Simulation summary

| crystal | symmetry | system | measured | method | computed band gap [eV] |
|---|---|---|---|---|---|
| triclinic BaAg2SiS3Se | P1, triclinic | - | - | optB88-vdW | 0.66 |
| tetragonal AgAuSn2 | P4/mmm, tetragonal | on the lattice of AgInSn2 | - | HSEsol | 0.00 |
| SrMg2P2 | P-3m1 | - | - | GLLB-SC | 2.95 |
| CsRb2MgBr5 | Immm | +0.75% biaxial strain in the (100) plane | - | HSE06 | 4.96 |
| epsilon1-Cu3Ge | Pmmn | - | - | r2SCAN | 0.00 |
| tetragonal Ge2SSe | I4_1/amd, tetragonal | at 2 GPa | Ge2SSe (alloy, Pnma) at ambient pressure: band gap = 1.38 eV (polarised absorption and photoreflectance) | PBEsol | 0.00 |
| wurtzite BeTe | P6_3mc, hexagonal | -0.75% biaxial strain in the (11-20) plane | unstrained BeTe (zinc blende, F-43m): band gap = 2.8 eV (300 K, indirect, optical reflection) | DD-RSH-CAM | 2.94 |
| orthorhombic SnGe4 | Imma, orthorhombic | - | - | r2SCAN+rVV10 | 0.00 |
| InN | F-43m | -2.4% uniaxial strain along [111] | unstrained InN (zincblende, F-43m): band gap = 0.61 eV (direct) | HSE06 | 0.44 |
| tetragonal Ca4AsSbO | I4mm, tetragonal | - | - | AM05 | 1.05 |
| Ga2AlBP4 | Amm2 | - | - | HSE06 | 1.61 |
| orthorhombic TaV3Mo4 | Pmmm, orthorhombic | - | - | LDA | 0.00 |